DFT results

* tetragonal Ba2 Ga1 O6 Ta1 (space group P4/mmm, no. 123): PET-OMAD-S (machine-learned potential) shear modulus (Hill average) 97.03 GPa, Young's modulus (Hill average) 240.2 GPa, Poisson's ratio (Hill average) 0.238, longitudinal speed of sound in a polycrystal 5.999 km/s, transverse speed of sound in a polycrystal 3.518 km/s, elastic Debye temperature 491.8 K
* cubic Mg$_{2}$Sn (dimagnesium stannide) (space group Fm$\bar{3}$m, no. 225), with the lattice vectors of Mg$_{2}$Pb: MACE-MPA-0 (machine-learned potential) (remark: without LO-TO splitting) top optical phonon 186 cm-1; vs measured: unstrained Mg2Sn (antifluorite, Fm-3m): highest zone-centre phonon = 221 cm⁻¹ (ceramic, 300 K, Raman spectroscopy)
* wurtzite indium monophosphide: PBEsol calculated band gap 0.63 eV; vs measured: InP (P63mc): band gap = 1.42 eV (nanostructure, 300 K, photoluminescence)
* Sc2InN3 (space group Immm), +2.25% shear strain between [100] and [010]: PET-OMAD-S (machine-learned potential) lowest optical phonon at the zone centre (negative if imaginary) 143.8 cm⁻¹